First-principles data

According to r2SCAN+rVV10, ScTiH4 in P4/mmm has a theoretical density of 3.34 g/cm³, an energy relative to competing phases of -3 meV per atom, a cohesion energy of 3.75 eV/atom and a density of states at the Fermi level of 0.07 per eV per atom.
According to r2SCAN meta-GGA, the (10-17) surface of Zr2BSe in R-3m has a surface energy σ of 1.35 J m-2.
At the r2SCAN meta-GGA level, ReRu2GaGe4 in P-4n2 shows an atomic volume of 15.1 Å^3/atom.
At the a learned potential, quasi-harmonic to first order, on a structure that the potential relaxed and DFT didn't level, La8CN6 in Fm-3m, cubic shows a thermal expansion coefficient along the c axis at 300 K from a machine-learned potential of 11.5 ×10⁻⁶ K⁻¹.
According to r2SCAN meta-GGA, the silver beryllium tin sulfide Ag2BeSnS4 in I-4, tetragonal has a modulus of rigidity of 20 GPa and a Young's modulus (Y) of 55 GPa.
According to Boltzmann equation in PET-MAD, on a structure that the potential relaxed and DFT didn't, the indium gallium nitride InGa3N4 in P-43m, cubic (temperature: 300) has an orientationally averaged κph at T = 300 K from the BTE with MLIP force constants of 92.74 W/(m·K), a highest principal lattice thermal conductivity at 300 K from the Peierls–Boltzmann equation with a machine-learned force field of 92.74 W/(m·K), a lattice thermal conductivity along the least conductive direction at 300 K (BTE, machine-learned potential) of 92.74 W/(m·K), a κL anisotropy (max/min) at 300 K from the phonon BTE with an ML potential of 1.00, a mean phonon thermal conductivity κph at 300 K for isotopically pure material (Boltzmann transport, machine-learned force field) of 104.89 W/(m·K) and a mode-averaged relative phonon linewidth ⟨Γ/ω⟩ (MLFF + BTE, 300 K) of 0.20 %. Experimentally, In0.25Ga0.75N (alloy, P63mc) has a thermal conductivity of 2.8 W/(m K) (film, 608 nm, 295 K, time-domain thermoreflectance).
According to r2SCAN+rVV10, Ge7P16Se7 in Pm, monoclinic has a bulk modulus of 30 GPa.
According to DFT (PBEsol), LiTi5C4O2 in P-3m1, trigonal has a phonon-limited resistivity along the most conductive direction at 300 K of 10.27 μΩ-cm, a maximum-to-minimum directional resistivity ratio of 65.18, an electron-phonon resistivity at 77 K in the Ziman approximation of 0.60 μΩ-cm, a phonon-limited temperature coefficient of resistivity α (300 K) of 0.532 % per K, a Drude scattering time τ at 300 K of 31.5 fs and a plasma frequency (PBEsol) of 3.19 eV.
At the r2SCAN meta-GGA level, Ti4GeB2N2(10-11) surface in P-6m2, hexagonal shows a surface energy σ of 2.03 J m-2.
At the Boltzmann equation in r2SCAN+U level, the barium copper oxide BaCu2O4 in Cmmm, orthorhombic (temperature: 300) shows an average lattice thermal conductivity at 300 K from the Boltzmann transport equation with r2SCAN+U of 10.05 W/(m·K), a r2SCAN+U phonon thermal conductivity at 300 K in the direction of poorest heat conduction of 2.96 W/(m·K), a r2SCAN+U anisotropy ratio (max/min) of the lattice thermal conductivity at 300 K of 7.9, a mode-averaged phonon linewidth normalized by frequency at 300 K in r2SCAN with a Hubbard U correction of 1.7 % and a wave-like tunneling fraction of the lattice thermal conductivity at 300 K from the Boltzmann transport equation with r2SCAN+U of 5.47 %.
According to HSE06 hybrid DFT, Cs2Tl8Al10HfGe9O40 in P-4, tetragonal has a formation enthalpy of -2.16 eV/atom.
At the r2SCAN meta-GGA level, Gd2YH3O3 in Imm2 shows a total magnetic moment per atom of 0.00 μB/atom.